crystal & symmetry & case & experiment & theory & remark & calculated E$_{g}$ [eV] \\
\hline
HgGeSe$_{2}$ & - & atomically thin sheet, 180°-twisted bilayer, Se-on-Se stacking & - & rev-vdW-DF2 & doubtful: the gap is so narrow that the bands may be crossed or inverted & 0.05 \\
Bi2Se2Te & - & sheet, two layers, turned 180°, Se over Bi & - & PBE0@PBE & - & 1.77 \\
AlInGaSb$_{3}$ & Pmn2$_{1}$, no. 31 & 2/2 superlattice & - & PBE+D3(BJ) & - & 0.00 \\
SnS$_{2}$ & - & atomically thin sheet, untwisted bilayer, S over a subsurface S site of the other layer & - & DFT-HSE06 & - & 2.35 \\
FeBr$_{2}$ & - & atomically thin sheet & - & r2SCAN+rVV10 & - & 0.00 \\
MoSeS & Pm & 1 + 1 superlattice & MoSeS (P3m1): band gap 1.96 eV (film, 1 layer, 13 K, scanning tunnelling spectroscopy) & GW (G₀W₀@PBE) & - & 1.01 \\
YScO$_{3}$ & P6$_{3}$/mmc, no. 194 & - & YScO3 (phase not stated): band gap 5.8 eV (film, co-sputtered on Ge) & DFT-PBE & - & 3.25 \\
Mg$_{3}$SbAs & P2/c, no. 13 & 2/2 superlattice & - & HSE06@PBE & - & 0.98 \\
2H-WSe2 & P63/mmc & - & band gap 1.2 eV (n-type) & DFT (LDA) & - & 0.83 \\
Zn$_{2}$TeSe & P3m1, no. 156 & - & ZnSe0.5Te0.5 (alloy, F-43m): band gap 2.12 eV & DFT (LDA) & - & 0.49 \\
ZrCl & - & atomically thin sheet & - & r2SCAN+rVV10 & - & 0.00 \\
PbSe & - & atomically thin sheet, untwisted bilayer, Pb facing a hollow of the other layer & - & HSE06@PBE & - & 0.56 \\
SnSb$_{2}$Te$_{4}$ & - & atomically thin sheet, double layer, interlayer rotation 180°, Te at the Sb top site & - & HSE06@PBE & - & 0.59 \\
Hf2N & P42/mnm & - & - & PW91 & - & 0.00 \\
Cs$_{2}$AgBi & Cmcm, no. 63 & - & - & DFT-PBE & - & 0.72 \\
CrFeCN & P$\bar{6}$m2, no. 187 & 3/3 superlattice & - & BLYP & - & 0.00 \\